Formula; Symmetry; System; Functional; Remark; Result; observed
AuAsS2; Pm; -; r2SCAN+D4; -; formation enthalpy -0.1 eV atom⁻¹; -
orthorhombic BaSi2; Pnma; -3% uniaxial strain along [010]; CHGNet 0.3.0 (machine-learned potential); -; average volume per atom 29 Å^3/atom; unstrained BaSi2 (Pnma): volume = 29.03 Å³/atom (diffraction)
hexagonal RbBeSb; P-6m2; -; GGA-PBEsol; -; min. optical phonon freq. at Γ (imag. as negative) 69.88 cm^-1; -
cubic IrPdCuGa; F-43m; under 2.5 GPa pressure; HSE; without LO-TO splitting; top zone-centre optical mode 221 cm^-1; -
tetragonal Ba4SbAs; P4/mmm; -; HSE12; without LO-TO splitting; top zone-centre optical mode 126 cm^-1; -
monoclinic GaBr2I; C2/m; -; r2SCAN+D3(BJ); -; calculated electronic band gap 3.2 eV; -
inverse spinel Cd2SnO4; Imma; -; r²SCAN; -; "min. optical phonon freq. at Γ (imag. as negative) 61.04 cm^-1; average lattice thermal conductivity at room temperature 9.096 W/m-K; average lattice thermal conductivity of the isotopically pure crystal at room temperature 9.242 W/m-K"; -
cubic CaIn2Se4; Fd-3m; -; r2SCAN+D3(BJ)-ATM; -; directional harmonic mean hole mass ⟨1/m_h*⟩⁻¹ 0.782 mₑ; -
trigonal Cd2Ga2S5; P-3m1; with the lattice vectors of Mg2Ga2S5; HSE06+D3; -; calculated minimum direct band gap 1.722 eV; -
cubic HfAuAl; F-43m; -; PBEsol0; -; average volume per atom 20 Å^3/atom; -
ZrRu4Si3; P4/mmm; -; TM; -; average volume per atom 13 Å^3/atom; -
CdZn4S4Te; R3m; -; r²SCAN; -; average volume per atom 22 Å^3/atom; -